formula & symmetry & system & method & result & experimental value \\
\hline
Cd$_2$Zn$_4$S$_2$TeSe$_3$ & Cm & -2% uniaxial strain along [001] & HSE & theoretical band gap 1.85 eV & - \\
K$_2$ZrTaO$_6$ & Fm-3m & +2.25% biaxial strain in the (001) plane & GGA-PBEsol & volume 14.1 Å³/atom & - \\
Nb8Co4SnSb3 & Cm & -3.6% biaxial strain in the (100) plane, other dimensions held & r²SCAN & mean distance to the nearest neighbour 2.493 Å; shortest distance from Sb to its first shell of neighbours 2.509 Å; longest distance from Sb to its first shell of neighbours 2.893 Å & - \\
Ba$_2$LaIrO$_6$ & C2/m & - & GGA-PBEsol & volume 15.5 Å³/atom & - \\
Ba2BiSbO6 & C2/m & - & LAK & volume 16.1 Å³/atom & volume = 15.54 Å³/atom (diffraction) \\
TaNb6WC4 & P3m1 & at 4 GPa & MS0 & theoretical band gap 0.00 eV & - \\
CsB3S5 & P1 & -1.5% uniaxial strain along [100] & HSE & theoretical band gap 3.52 eV & - \\
Y$_2$Mn$_3$FeSi$_4$ & P-4m2 & - & EV93 & theoretical band gap 0.00 eV & - \\
BiVH6 & R-3 & - & LDA+U & net magnetic moment 0.25 μB/atom & - \\
Fe$_2$MnPd & Fm-3m & at 10 GPa & PBEsol+DMFT & largest lasting moment of a d shell in the paramagnet 2.609 μB; largest instantaneous moment of a d shell 3.087 μB & - \\
InAl$_3$P$_2$SbAs & Cm & +2% biaxial strain in the (100) plane, other dimensions held & r²SCAN & mean electron effective mass 0.15 m_e & - \\
Ir$_3$Fe$_3$Pd & Cmcm & - & PBEsol+DMFT & largest lasting moment of a d shell in the paramagnet 2.345 μB; largest instantaneous moment of a d shell 2.660 μB & - \\
Sc$_4$Ru$_3$Pd & P4/mmm & - & GGA-PBEsol & density of states within about 0.4 eV of the Fermi level 0.606 states/eV per atom & - \\
Fe$_3$Rh$_2$ & P4/mmm & - & GGA-PBEsol & lowest optical phonon at the zone centre (negative if imaginary) 74.83 cm⁻¹ & - \\
MnNiZn$_2$ & I4/mmm & at 3 GPa & SevenNet-l3i5 (machine-learned potential) & elastic constant C44 73.61 GPa; Poisson's ratio (Hill average) 0.374; longitudinal speed of sound in a polycrystal 5.141 km/s; transverse speed of sound in a polycrystal 2.308 km/s; elastic Debye temperature 331.8 K & - \\
NiTe$_5$ & Cmmm & - & r²SCAN & volume 30.9 Å³/atom & - \\